| Formula | Space group | Case | Functional | Remark | Result | experiment |
|---|---|---|---|---|---|---|
| (100)-oriented In<sub>2</sub>O<sub>3</sub> surface | C2/m, monoclinic | film thickness 17.4 Å | DFT (PBE) | - | computed minimum direct band gap 0.809 eV | bulk In2O3 (bixbyite, Ia-3): band gap 2.9 eV |
| δ′-Ti2N | I41/amd | (001) surface, 11.0 Å film | DFT (PBEsol) | - | mean density of states in a window of roughly ±0.2 eV centred on E<sub>F</sub> 0.606 states/eV per atom | - |
| ordered In<sub>0.75</sub>Ga<sub>0.25</sub>Te<sub>0.5</sub>Se<sub>0.25</sub>S<sub>0.25</sub> | - | isolated sheet | PET-OMAD-S (machine-learned potential) | - | average two-dimensional elastic modulus E<sub>2D</sub> 45.23 N/m; mixing enthalpy ΔH<sub>mix</sub> with respect to In<sub>4</sub>Te<sub>2</sub>SeS and Ga<sub>4</sub>Te<sub>2</sub>SeS in the same 2D structure 4.658 meV per atom | - |
| MoTaN<sub>2</sub> | P-3m1, trigonal | neutral V<sub>N</sub> defect (site 2 of 2), periodic cell with 32 atoms | DFT (PBE) | - | average outward relaxation of the first-neighbor shell around the defect 0.035 angstrom; largest displacement magnitude among host-lattice atoms 0.054 angstrom | - |
| ordered InP<sub>0.4</sub>As<sub>0.6</sub> | R3m, rhombohedral | - | DFT (PBE) | - | mean atomic volume 28 Å³ per atom | - |
| WNbSe<sub>3</sub>Te | P3m1, trigonal | Sb<sub>Se</sub> defect (site 3 of 3), -1% (0001) epitaxial strain, dopant fraction 1/12 | PET-OMAD-S (machine-learned potential) | doubtful: it includes the strain energy of another functional's geometry | substitution energy 1.5 eV | - |
| Ca2TeSe | P4/mmm | - | DFT (PBEsol) | - | arithmetic mean of the Voigt and Reuss shear moduli 28.99 GPa; Hill-averaged Young's modulus 71.64 GPa; mixing enthalpy with respect to Fm-3m CaTe and Fm-3m CaSe 45.20 meV per atom; Poisson's ratio (Hill) 0.236; aggregate compressional wave velocity V<sub>P</sub> 4.475 km/s; transverse sound velocity v<sub>t</sub> of the polycrystalline aggregate 2.632 km/s | - |
| Ti<sub>3</sub>C<sub>2</sub>F | P-4m2, tetragonal | - | PET-MAD-S 1.6 (machine-learned potential) | - | arithmetic mean of the Voigt and Reuss shear moduli 34.44 GPa; Hill-averaged Young's modulus 96.70 GPa; elastic tensor component C<sub>11</sub> 365.9 GPa; elastic tensor component C<sub>12</sub> 68.03 GPa; elastic tensor component C<sub>13</sub> 92.37 GPa; elastic tensor component C<sub>33</sub> 280.9 GPa | - |
| LiHgTe | Pnma, orthorhombic | - | DFT (PBEsol) | - | length of lattice vector a 7.859 angstrom; unit-cell edge length b 4.474 angstrom; length of lattice vector c 7.970 angstrom; mass per unit volume 7.944 g cm⁻³; average nearest-neighbor distance 2.849 angstrom; minimum nearest-neighbour distance 2.741 angstrom | - |
| ordered Al<sub>0.75</sub>Ga<sub>0.25</sub>N | P-43m, cubic | - | r2SCAN meta-GGA | - | mean atomic volume 11 Å³ per atom | - |
| TaNbCN | R3m | neutral Nb vacancy, 28-atom cell, from the pure elements | PET-OMAD-S (machine-learned potential) | - | formation energy 2.5 eV | - |
| hexagonal Na3Sb | P63/mmc | - | DFT (PBEsol) | - | length of lattice vector a 5.309 angstrom; length of lattice vector c 9.441 angstrom | a = 5.366 Å |
| ordered In<sub>0.25</sub>Ga<sub>0.75</sub>Se | P3m1, trigonal | neutral V<sub>In</sub> defect, periodic cell with 32 atoms | PBE+D3 | doubtful: the moment doesn't fit the electron count, so bands are partly filled on this k-mesh | computed energy gap between occupied and unoccupied states 0.000 eV | - |
| ordered Sn<sub>0.5</sub>Ge<sub>0.5</sub>Te<sub>2</sub> | - | isolated sheet | PBE+SOC | - | E<sub>vac</sub> − E<sub>F</sub> 5.0 eV | - |
| ordered Hf<sub>0.75</sub>Zr<sub>0.25</sub>S<sub>3</sub> | - | isolated sheet | vdW-DF2 | doubtful: it includes the strain energy of another functional's geometry | mixing enthalpy ΔH<sub>mix</sub> with respect to ZrS<sub>3</sub> and HfS<sub>3</sub> in the same 2D structure 0.145 meV per atom | - |
| MgZn2Cd3O6 | Cm | - | PBE+D3 | - | heat of formation -1.4 eV per atom | - |
| (010)-oriented PtHfSi surface | Pnma, orthorhombic | film thickness 3.9 Å | DFT (PBE) | - | surface energy 2.0 J/m2 | - |
| (110)-oriented rock-salt ScN surface | Fm-3m, cubic | film thickness 11.1 Å | AM05 | - | mean density of states in a window of roughly ±0.2 eV centred on E<sub>F</sub> 0.071 states/eV per atom | - |
| TiWSi<sub>2</sub> | P-6m2, hexagonal | - | BLYP | doubtful: it includes the strain energy of another functional's geometry | heat of formation 0.0 eV per atom | - |
| Nb<sub>6</sub>AsP<sub>5</sub> | Cm, monoclinic | Zr<sub>Nb</sub> defect (site 4 of 6), 1/18 substitution | r2SCAN meta-GGA | doubtful: it includes the strain energy of another functional's geometry | substitution energy -0.4 eV | - |
| InNbScC | P-6m2, hexagonal | neutral V<sub>In</sub> defect (next to 6 In and 6 Sc), 32-atom supercell, referenced to the pure elements | DFT (PBE) | doubtful: it includes the strain energy of another functional's geometry | formation energy 1.4 eV | - |
| ordered Mg<sub>0.75</sub>Zn<sub>0.25</sub>O | Pm-3m, cubic | In<sub>Mg</sub> defect, 1/12 substitution | r²SCAN+D3(BJ) | doubtful: it includes the strain energy of another functional's geometry | substitution energy 5.6 eV | - |
| ordered ZnS<sub>0.5</sub>Se<sub>0.5</sub> | P6<sub>3</sub>mc, hexagonal | - | PBE+D3(BJ) | - | computed widest band gap in the vicinity of the Fermi level 1.514 eV; computed energy gap between occupied and unoccupied states 1.514 eV | - |
| (010)-oriented GeSi<sub>2</sub>N<sub>4</sub> surface | P2<sub>1</sub>/m, monoclinic | film thickness 7.4 Å | r2SCAN meta-GGA | - | computed minimum direct band gap 1.293 eV | - |
| (001)-oriented MoWC surface | P2<sub>1</sub>/c, monoclinic | film thickness 6.1 Å | DFT (PBE) | - | average nearest-neighbor distance 2.080 angstrom; film thickness measured between the outermost atomic centers 4.673 angstrom; minimum nearest-neighbour distance 2.047 angstrom | - |
| ZnSn<sub>2</sub>O<sub>3</sub> | P2<sub>1</sub>/m, monoclinic | isolated sheet, 2 monolayers | HSE06@PBE | - | electron affinity (EA) 3.0 eV | - |
| Cu<sub>7</sub>Pd | Pmmm, orthorhombic | neutral Cu<sub>Pd</sub> defect, periodic cell with 32 atoms | DFT-LDA | - | mean density of states in a window of roughly ±0.4 eV centred on E<sub>F</sub> 0.290 states/eV per atom | - |
| AlNi<sub>2</sub>Ti | Fm-3m, cubic | - | DFT (PBE) | - | mean density of states in a window of roughly ±0.4 eV centred on E<sub>F</sub> 0.786 states/eV per atom | - |
| NbTiC<sub>2</sub> | R-3m, rhombohedral | - | rSCAN | - | mean density of states in a window of roughly ±0.4 eV centred on E<sub>F</sub> 0.299 states/eV per atom | - |
| ordered Ga<sub>0.75</sub>Al<sub>0.25</sub>As<sub>0.5</sub>P<sub>0.5</sub> | Cm, monoclinic | - | r2SCAN meta-GGA | - | heat of formation -0.5 eV per atom | - |
| Bi<sub>3</sub>Co<sub>4</sub>Zr<sub>4</sub>Sb | P-43m, cubic | - | r2SCAN meta-GGA | doubtful: it includes the strain energy of another functional's geometry | mixing enthalpy with respect to F-43m ZrCoBi and F-43m ZrCoSb 2.457 meV per atom | - |
| GaPb2Sn2 | P2/c | (100) surface, 12.2 Å film | DFT (PBE) | - | mean density of states in a window of roughly ±0.2 eV centred on E<sub>F</sub> 0.434 states/eV per atom | - |